hybrid DFT (HSE06) run on Tl2InGaTe4 (I-42m) finished: calculated band gap = 0.93 eV [observed: Tl2InGaTe4 (alloy, I4/mcm): band gap 0.85 eV (thermal gap from resistivity and Hall carrier density)]
hybrid DFT (HSE06) run on perovskite YGaO3 (Pnma) finished: calculated E_g (direct) = 5.82 eV
r2SCAN+rVV10 run on Ca9Sn3Si4O16I8 (P1) finished: total magnetic moment per atom = 0.00 μB/atom
DFT (r2SCAN) run on Pd3Se2 (R32) finished: modulus of rigidity (G) = 33 GPa, elastic modulus = 89 GPa
hybrid DFT (HSE06) run on CaInGaO4 (Pnma) finished: calculated E_g (direct) = 4.28 eV, crystal density = 5.98 g/cm3
DFT (r2SCAN) run on Pd3H2 (R-3c) finished: modulus of rigidity (G) = 35 GPa, elastic modulus = 96 GPa
HSE06 with spin-orbit coupling where it matters run on BiSbS3 (C2/m) finished: conduction-band effective mass = 0.38 mₑ
MPB, on r2SCAN with the gap of HSE06 run on Bi2Ti4O11 (C2/c) finished: short-wavelength limit of anomalous group-velocity dispersion in a waveguide = 644 nm
DFT (r2SCAN) run on Li16Cu32GaGe3Si12 (Im-3m) finished: B_0 = 113 GPa
DFT (PBEsol) run on Li12Ca2La2Te3 (P4/nmm), (001) surface finished: surface energy per unit area = 0.34 J/m2
HSEsol run on Re2GaAlSi2 (P4mm) finished: calculated E_g (direct) = 1.45 eV, calculated band gap with SOC = 0.73 eV, crystal density = 10.97 g/cm3, energy relative to the most stable decomposition products = -7 meV/atom
r2SCAN+rVV10 run on AlSb (Cm) finished: crystal density = 4.12 g/cm3, energy relative to the most stable decomposition products = 120 meV/atom, atomization energy per atom = 3.39 eV atom⁻¹ [observed: AlSb (F-43m): cohesive energy 160 kcal/mol; AlSb (cubic, F-43m): density 4.26 g/cm³ (298 K)]
DFT (r2SCAN) run on Au2SiO3 (Cmcm), temperature: 300 finished: phonon thermal conductivity κ_ph in the direction where it is highest, from the Boltzmann equation with r2SCAN at room temperature = 10.20 W/(m·K), isotopically pure average lattice thermal conductivity at room temperature (r2SCAN, BTE) = 5.17 W/(m·K), r2SCAN BTE 4ph share of heat-carrying phonon scattering at room temperature = 16.1 %, phonon mean-free-path at a normalised accumulated thermal conductivity of 0.5 at room temperature (Peierls–Boltzmann equation, r²SCAN) = 9.9 nm, κ_ph,a (300 K, r2SCAN BTE) = 1.89 W/(m·K), r2SCAN lattice thermal conductivity κ_L in the b direction at room temperature from the phonon Boltzmann equation = 3.35 W/(m·K)
hybrid DFT (HSE06) run on ReF4 (I4/mmm) finished: calculated band gap = 2.98 eV
HSE06, on the structure from r2SCAN, of the electrons alone, at long wavelengths run on ilmenite-type LiTaO3 (R-3) finished: Δn (HSE06) = 0.292, refractive index from the HSE06 hybrid functional = 1.924 [observed: LiTaO3 (R3c): size of the birefringence 0.006 (single crystal, at 589 nm), refractive index 2.18 (at 633 nm, zero field)]
DFT (r2SCAN) run on ErNiZnSi2 (P4/nmm) finished: crystal density = 7.47 g/cm3, energy relative to the most stable decomposition products = -4 meV/atom, DOS at the Fermi level = 0.26 per eV per atom